formula, symmetry, case, measured, functional, result
beta-FeSi2, -, "chlorine-on-silicon substitution (Cl_{Si}) (site 1 of 2), 1/16 substitution", -, BEEF-vdW, theoretical occupied-unoccupied gap 0.015 eV
La5Sn3Br, P6_3/mcm, "neutral lanthanum vacancy (V_{La}) (7-fold site), 36-site supercell", -, HSE, DOS near EF (about ±0.4 eV) 0.566 states/eV per atom
NbOBr2, C2, "2D sheet, 2-layer slab", -, HSE06+D3, ⟨dNN⟩ 2.206 angstrom; z_max − z_min of the atomic positions 11.13 angstrom; average interlayer spacing 6.959 angstrom
Rb3AuI2, I4/mmm, "(100) surface, 10.2 Å film", -, HSE, ⟨dNN⟩ 3.565 angstrom; z_max − z_min of the slab's atomic positions 7.953 angstrom; shortest interatomic distance 3.490 angstrom
Sr2SnO4, Cmce, "(110) surface, 13.0 Å film", "bulk Sr2SnO4 (Cmce): optical gap = 4.6 eV (roughly, at an unstated temperature, by optical absorption)", HISS, "theoretical direct gap Eg,dir 4.888 eV"
SnVPtS6, Cm, -, -, HSE06+D3(BJ), largest local magnetic moment (spin contribution) 1.198 Bohr magnetons
Ti2Cr, I4/mmm, -, -, r²SCAN+rVV10, cell volume per atom 15.0 A^3/atom
c-Hf3N4, -, "iridium-on-hafnium substitution (Ir_{Hf}), 1/12 substitution", -, PBE0-1/3, theoretical occupied-unoccupied gap 2.040 eV; total magnetization of the cell 1 Bohr magnetons; largest local magnetic moment (spin contribution) 0.486 Bohr magnetons